DFT results

Q: What does r2SCAN give for SrCaIrO6 (P-31c)?
A: The Ca quadrupolar coupling constant CQ (absolute value) is 1.65 MHz, the position of the highest-frequency peak in the calcium NQR spectrum is 0.354 MHz, the electric field gradient Vzz at O is 4.85 ×10²¹ V/m², the EFG asymmetry parameter η at the O site is 0.52, the O quadrupolar coupling constant CQ (absolute value) is 3.00 MHz and the position of the highest-frequency peak in the oxygen NQR spectrum is 0.858 MHz.

Task: estimate the r2SCAN result for NiPSe (Pmn21).
Answer: Ni–P nearest-neighbor distance 2.27 Å and P–Se nearest-neighbor distance 2.33 Å

Q: What does r2SCAN+rVV10 give for Na₃Y₂AcTe₆ (C2/m, #12)?
A: The formation energy from the elements is -1.6 eV/atom.

Task: estimate the r2SCAN result for C14 HfCr₂.
Answer: avg. Bader charge (Hf) 1.22 e and avg. Bader charge (Cr) -0.61 e

Task: estimate the r2SCAN result for HoPt₃ (Pm3̄m, #221).
Answer: Ho–Pt nearest-neighbor distance 2.88 Å

Q: What does r2SCAN give for Mg₈Ir₂Au (C2/m, #12)?
A: The N(EF) including spin-orbit coupling is 0.34 per eV per atom.

Q: What does r2SCAN give for Sc2Zr3Ni4 (P21/c)?
A: The average volume per atom is 17 A^3/atom.

Q: What does r2SCAN+rVV10 give for C₁₃H₁₂O₄ (P2₁, #4)?
A: The me*[010] is 5.8 m0 and the me* (13° from [100]) is 48 m0.

Q: What does r2SCAN give for La₃MgAg₄ (P4/mmm, #123)?
A: The formation energy from the elements is -0.2 eV/atom.

Task: estimate the r2SCAN result for MnGe (P6/mmm).
Answer: B0 128 GPa
Measurements on MnGe (cubic B20, P213) find a bulk modulus of 106 GPa (powder, neutron diffraction under pressure).

Task: estimate the r2SCAN result for MnCo₃B₄ (Pm, #6).
Answer: mean Mn Bader volume 8.4 Å³, mean Co Bader volume 8.9 Å³ and mean B Bader volume 6.9 Å³

Task: estimate the r2SCAN+U+rVV10 result for TlCdFeCl₅ (C2/c, #15).
Answer: energy offset ΔE to the next same-spin valence band 0.00 eV

Task: estimate the r2SCAN result for Ca₃Pt₄Zn₄ (Immm, #71).
Answer: N_3d(EF) of Ca in states/(eV·Ca atom) 0.26, N_5d(EF) of Pt in states/(eV·Pt atom) 0.19 and N_3d(EF) of Zn in states/(eV·Zn atom) 0.008

Q: What does r2SCAN+rVV10 give for Ca₂CdAsP (Cmc2₁, #36)?
A: The Cd–P nearest-neighbor distance is 2.58 Å, the Cd–As nearest-neighbor distance is 2.74 Å and the Ca–P nearest-neighbor distance is 2.85 Å.

Task: estimate the r2SCAN result for Sc₅Ni₂As (I4/mcm, #140).
Answer: average volume per atom 19 A^3/atom

Task: estimate the r2SCAN result for Li₂Nd₂Ge₃ (Cmcm, #63).
Answer: B0 66 GPa

Task: estimate the r2SCAN result for MnNi₂Pt (P4/mmm, #123).
Answer: Mn 3d orbital occupancy per atom 5.6, band center ε_3d − EF of occupied Mn states -2.59 eV, Ni 3d orbital occupancy per atom 8.8, band center ε_3d − EF of occupied Ni states -1.92 eV, Pt 5d orbital occupancy per atom 9.1 and band center ε_5d − EF of occupied Pt states -3.74 eV

Q: What does HSE06 give for K₂ScCrO₄ (P2/m, #10)?
A: The calculated Eg is 4.6 eV.

Task: estimate the r2SCAN result for sodium aluminum tetrafluoride (Cmcm, #63).
Answer: electric field gradient Vzz at Na 0.95 ×10²¹ V/m², EFG asymmetry parameter η at the Na site 0.70, Na quadrupolar coupling constant CQ (absolute value) 2.38 MHz, position of the highest-frequency peak in the sodium NQR spectrum 1.29 MHz, electric field gradient Vzz at Al 0.96 ×10²¹ V/m² and EFG asymmetry parameter η at the Al site 0.18

Task: estimate the r2SCAN result for Sc3CBi (Pm-3m).
Answer: avg. Bader charge (Sc) 1.47 e, avg. Bader charge (C) -2.42 e and avg. Bader charge (Bi) -2.00 e

Q: What does r2SCAN give for V₃Ru (Immm, #71)?
A: The V 3d orbital occupancy per atom is 3.9, the band center ε_3d − EF of occupied V states is -1.84 eV, the Ru 4d orbital occupancy per atom is 7.3 and the band center ε_4d − EF of occupied Ru states is -3.39 eV.

Task: estimate the r2SCAN result for Sc₅PSe₄ (I4/m, #87).
Answer: formation energy from the elements -1.8 eV/atom

Task: estimate the r2SCAN with spin–orbit coupling result for C₃H₉AsN₆O₄ (P1̄, #2).
Answer: energy separation of the spin-split valence bands 0.00 meV, spin-splitting parameter α of the valence band 0.00 eV Å, spin splitting of the conduction band 0.00 meV and CB spin-splitting coefficient α 0.00 eV Å

Task: estimate the r2SCAN result for Sc₂PtAuGe₂ (P3m1, #156).
Answer: average volume per atom 18 A^3/atom

Q: What does r2SCAN give for Sc4RuRh2 (R-3m)?
A: The perceptual lightness L* is 72, the a* value is 8, the CIELAB b* is 2 and the chroma C* is 9.

Task: estimate the r2SCAN+rVV10 result for InNpCl₅ (C2/c, #15).
Answer: Np–Cl nearest-neighbor distance 2.54 Å and In–Cl nearest-neighbor distance 3.15 Å

Task: estimate the r2SCAN result for NiPtAg2 (P4mm).
Answer: electric field gradient Vzz at Ni 2.80 ×10²¹ V/m², EFG asymmetry parameter η at the Ni site 0.00, Ni quadrupolar coupling constant CQ (absolute value) 11.0 MHz and position of the highest-frequency peak in the nickel NQR spectrum 5.48 MHz

Task: estimate the r2SCAN result for Pt9AuAl2 (P4/mmm).
Answer: B0 241 GPa

Q: What does r2SCAN+rVV10 give for AgIBr (P1̄, #2)?
A: The electron effective mass m* is 0.47 m0.

Task: estimate the r2SCAN result for Y₅As₄Se (Immm, #71).
Answer: real part of the dielectric constant at a wavelength of 633 nm 9.6 and imaginary relative permittivity (2nk) at 633 nm 5.8

Task: estimate the r2SCAN result for Ba5Gd8Zn4O21 (I4/m).
Answer: paramagnetic Curie–Weiss temperature -19 K

Task: estimate the r2SCAN+rVV10 result for KCaI3 (Cmcm).
Answer: Ca–I nearest-neighbor distance 3.09 Å and K–I nearest-neighbor distance 3.48 Å